DFT results

[PBE] Ni31Si12 (space group P321): E_form = -0.49 eV/atom; vs experiment: formation enthalpy -1850 kJ/mol
[PET-MAD, harmonic, on a structure that the potential relaxed and DFT didn't] diamond (carbon): TO phonon frequency at Γ = 1262 cm⁻¹, νLO(Γ) = 1262 cm⁻¹; vs experiment: zone-centre TO phonon 1332 cm⁻¹ (diamond, 300 K, Raman), zone-centre LO phonon 1331 cm⁻¹ (diamond, degenerate with TO, Raman)
[PBEsol] As2Mn2Zn (space group P-3m1): lattice parameter a = 3.836 angstrom, cell length c = 6.555 angstrom; vs experiment: a = 4.099, c = 6.572 Å (diffraction)
[r2SCAN+rVV10] Br5RbSn2 (space group I4/mcm): lattice parameter a = 8.355 angstrom, cell length c = 14.604 angstrom; vs experiment: a = 8.433, c = 14.735 Å (tetragonal, (NH4)Pb2Br5 type, 295 K, neutron powder diffraction)